DFT results

According to r2SCAN, a two-dimensional crystal of orthorhombic WTe2 (2L) has an electron work function of 4.62 eV. When WTe2 (Pmn21) is measured, the work function is 4.9 eV ((001) face, laser ARPES). At the PBEsol level, InAlGa2O6 (R3) shows a computed band gap of 2.37 eV. At the rev-vdW-DF2 level, a two-dimensional crystal of WMoTe4 (Pmma) (2L) shows a cleaving energy of 0.38 J m⁻². According to HSE06, substitutional tin on the antimony site (site 1 of 2) in Al5PAs2Sb2 (Cm) (1-in-6 replacement) has a computed largest gap near EF of 0.851 eV and a computed HOMO-LUMO energy gap ΔEHL of 0.000 eV. According to LDA, the neutral copper vacancy in theta-Al2Cu (I4/mcm) (24-atom supercell) has an electronic DOS in a window of about ±0.4 eV centered on the Fermi energy of 0.372 states/eV per atom. According to r2SCAN, TiCoNiSi6 (P3m1) has a formation enthalpy of -0.37 eV atom⁻¹. At the HSE06 level, a two-dimensional crystal of Pd2PtSeS5 (remark: doubtful: it includes the strain energy of another functional's geometry) shows an enthalpy of mixing from the two-dimensional end members Pt3SeS5 and Pd3SeS5 of the same structure type of 0.711 meV atom⁻¹. At the rev-vdW-DF2 level, the (010) surface of Ti3CN2 (Cmmm) (19.1 Å film) shows an electron work function of 3.73 eV. According to PBE, the (11-20) surface of HfWN2 (P-6m2) (4.4 Å film) has an electron work function of 4.01 eV. According to PBE, the (100) surface of Fe3Co2Ni (Cmmm) (7.8 Å film) has an average nearest-neighbor distance of 2.423 Å, a film thickness (nucleus to nucleus) of 6.032 Å and a separation of the closest pair of atoms of 2.379 Å. At the PBEsol level, a (0001)-oriented Pt2Si3 surface (P6_3/mmc) (film thickness 6.0 Å) (remark: doubtful) shows an electronic DOS in a window of about ±0.2 eV centered on the Fermi energy of 0.330 states/eV per atom. According to PBEsol, MgCd2C3N6 (C2/m) has a directional harmonic mean hole mass ⟨1/mh*⟩⁻¹ of 0.869 m₀, a VRH shear modulus G of 26.47 GPa, an aggregate Young's modulus Y (VRH) of 72.92 GPa, a frequency of the highest optical mode at Γ in the computed cell of 2073 cm-1, a ΔE_mix vs. R-3m MgCN2 and R-3m CdCN2 of 3.400 meV atom⁻¹ and a Voigt-Reuss-Hill Poisson ratio ν_VRH of 0.377. According to PBEsol, a (010)-oriented Al3GaP4 surface (Cm) (film thickness 9.6 Å) has an electron affinity of 4.04 eV. At the r2SCAN level, the neutral silicon vacancy in SnSiO4 (C222_1) (24-atom supercell) shows a total spin magnetic moment of the cell of 4 Bohr magnetons. According to r2SCAN, the neutral ruthenium vacancy (site 8 of 8) in Ru11Rh (Amm2) (36-atom supercell) has an average outward relaxation of the first-neighbor shell around the defect of -0.003 Å and a maximum change in position of a host atom of 0.038 Å. At the SevenNet-0 (machine-learned potential) level, Be4SiGe3As4P4 (Cm) shows a volume of 18.7 Å³ per atom. According to PET-OMat-S (machine-learned potential), the (010) surface of Fe3Co (Cmmm) (4.0 Å film) has an E_surf of 2.43 J m⁻². At the PBE level, CaAlGa3O7 (P1) shows a ρ of 3.921 g/cm³, an average nearest-neighbor distance of 1.855 Å, a unit-cell parameter a of 5.634 Å, a lattice constant b of 8.014 Å, a unit-cell parameter c of 8.042 Å and an average distance from Ga to its 4 nearest neighbors of 1.869 Å. According to PBEsol, a (100)-oriented BaZn2Sn2 surface (P4/nmm) (film thickness 9.5 Å) has an electron work function of 3.61 eV. According to PBE+D3(BJ), W2Se3S (Cm) has a mean high-frequency relative permittivity of 12.86 and a long-wavelength refractive index n∞ averaged over polarisation directions of 3.586. According to HSEsol, a two-dimensional crystal of WSTe (P6_3mc) (2L) (remark: doubtful) has an electron affinity of 3.01 eV. According to optB88-vdW, HfTa3Nb2N6 (Cm) has an electronic DOS in a window of about ±0.4 eV centered on the Fermi energy of 0.311 states/eV per atom. According to PBEsol, a (100)-oriented MnSeO3 surface (Pnma) (film thickness 9.0 Å) (remark: not the ground state) has an IP of 5.19 eV. At the PBE0@PBE level, substitutional indium on the gallium site (site 1 of 2) in defect chalcopyrite ZnGa2Te4 (1-in-10 replacement) shows a computed largest gap near EF of 2.460 eV and a computed HOMO-LUMO energy gap ΔEHL of 2.460 eV. In the lab, undoped ZnGa2Te4 (defect chalcopyrite, I-4) shows a band gap of 1.35 eV (298 K, structure uncertain).